Simulation summary

Q: What does optB88-vdW give for MoCu5 [P-62m, hexagonal]?
A: The computed Eg is 0.00 eV.

Task: estimate the GGA-PBEsol result for LaCoSiP [P4/nmm, tetragonal].
Answer: computed Eg 0.00 eV

Q: What does HSE give for PdCo2PtGe2 [Amm2, orthorhombic] (P = 3 GPa)?
A: The computed Eg is 0.00 eV.

Q: What does LDA give for Zr8Co3Cu [C222, orthorhombic] (+1% (010) biaxial strain)?
A: The computed Eg is 0.00 eV.

Q: What does LDA give for BaSiO3 [Pm-3m, cubic] (same cell size and shape as SrSiO3)?
A: The computed Eg is 2.70 eV.

Q: What does HSEsol give for VPt2S6 [P-3m1, trigonal]?
A: The computed Eg is 0.00 eV.

Q: What does r²SCAN give for Al2Ga2P3As [P3m1, trigonal]?
A: The computed Eg is 1.70 eV.

Task: estimate the HSE result for K2Li4SbAs [Pmm2, orthorhombic] (+1.5% (001) biaxial strain).
Answer: computed Eg 1.33 eV

Q: What does GW (G0W0 from HSE06) give for Hf2ZrTiO8 [C2/m, monoclinic]?
A: The computed Eg is 4.64 eV.

Q: What does GGA-PBEsol give for BaSrZr2O6 [Pmma] (Pmma order with 67% unlike pairs)?
A: The computed Eg is 3.39 eV.

As measured, unstrained SrCl2 (Fm-3m) has a band gap of 7.5 eV.
Q: What does r²SCAN give for SrCl2 [Pnnm, orthorhombic] (same cell size and shape as CaCl2)?
A: The computed Eg is 6.22 eV.

Task: estimate the r²SCAN result for Ti2NbSiGe5 [C2, monoclinic] (P = 8 GPa).
Answer: computed Eg 0.00 eV

Task: estimate the RS-DDH result for C6H10Cl4N4Pd [P-1, triclinic].
Answer: computed Eg 4.98 eV

Task: estimate the r²SCAN result for Ti4CrN5 [I4/mmm, tetragonal].
Answer: computed Eg 0.00 eV

Q: What does GGA-PBEsol give for Sn5C3Si2 [Imm2]?
A: The computed Eg is 0.00 eV.

Experimentally, unstrained Fe (Im-3m) has a band gap of 0 eV (a metal, no gap).
Task: estimate the LDA result for bcc Fe [Im-3m, cubic] (+3% (110) biaxial strain).
Answer: computed Eg 0.00 eV